Simulation summary

When BaSeO4 (I41/a) is calculated with PBEsol, Reuss's bound at 300 K, the PBEsol Reuss bulk modulus KR at 300 K is 60.5 GPa. We ran r2SCAN+rVV10 on RbMn2PSe (I4mm, no. 107) and found that its splitting between the top two valence bands at the VBM is 0.79 eV, its minimum interband spacing to the next-higher band over near-edge electron states is 0.11 eV and its smallest separation ΔE_min to the next band for near-edge hole states is 0.35 eV. We ran r2SCAN meta-GGA on NaAlSi3O8 (Pc, no. 7) and found that its volume per atom is 13.2 A^3/atom. Measurements on NaAlSi3O8 (P-1) find a volume of 12.77 Å³/atom (diffraction). When K2Mo3S3 (P-6m2, no. 187) is calculated with r2SCAN+rVV10, the magnetic moment per atom is 0.00 Bohr magnetons per atom.